First-principles data

formula	symmetry	system	method	average volume per atom [Å^3/atom]	experimental value
RuIr2NbO8	Imm2	-	MACE-MPA-0 (machine-learned potential)	11.4	-
NbHf₃C₂N₂	Cm	-	PET-MAD-S 1.6 (machine-learned potential)	11.8	-
MnCo₂Fe₃	P-3m1	-	PBEsol	11.0	-
GaAlLa₂Se₆	P4/mmm	-	PBEsol	23.6	-
Ge₂Al₂Se₅	P-3m1	-	rev-vdW-DF2	22.0	-
zinc-blende ZnS	F-43m	+0.8% uniaxial strain along [111]	WC	19.3	unstrained ZnS (F-43m): volume 19.09 Å³/atom (diffraction)
4H-SiC	P6₃mc	at a pressure of 3 GPa	GFN1-xTB (tight binding)	11.1	SiC (R3m) at ambient pressure: volume 10.33 Å³/atom (diffraction)
BiSrO₂Cl	Cmcm	-	PBEsol	19.6	-
Sb₂CoFeO₆	R3	-	PBEsol	11.4	-
ZrHfO₄	Pmmn	(001) biaxial strain, ε = -3%	PBEsol	10.5	-
HgCd₄Se₂Te₃	Imm2	(100) biaxial strain, ε = -0.5%	PBE	34.0	-
rock-salt HfN	-	-	PBE	11.6	volume 11.53 Å³/atom (diffraction)
SnPb	R-3m	(10-10) biaxial strain, ε = +1.5%	LDA	27.3	-
SrKCO₃F	P-6m2	-	PET-OMat-S+D3(BJ) (machine-learned potential)	16.3	volume 16.07 Å³/atom (293 K, diffraction)
Cd₄S₂TeSe	P1	-	PBEsol	27.8	-
ZrLi₂F₆	P-31m	-	CHGNet 0.3.0 (machine-learned potential)	11.7	volume 11.09 Å³/atom (diffraction)
TiHfPb₂O₆	P4mm	-	LDA+U	12.9	-
Ga₂Y	P6/mmm	-	LDA	19.7	volume 21.05 Å³/atom (diffraction)
Ti₇ZrSi₈	Pmmm	under uniaxial strain of +2% in the [100] direction	MACE-MPA-0 (machine-learned potential)	15.1	-
MoB₂	P6₃/mmc	at a pressure of 8 GPa	PET-OMAD-S (machine-learned potential)	8.8	MoB2 (P6/mmm) at ambient pressure: volume 8.27 Å³/atom (diffraction)
ReWS₃Se	P3m1	-	PBE+D3(BJ)	18.0	-
NaKSe	P4/nmm	-	PBEsol	30.9	NaKSe (Pnma): volume 28.00 Å³/atom (diffraction)
hexagonal ZnSe	-	(10-10) biaxial strain, ε = +2.4%	PBE	24.3	unstrained ZnSe (P63mc): volume 22.39 Å³/atom (diffraction)
TiHfMg₄Se₈	P222₁	-	PBEsol	23.8	-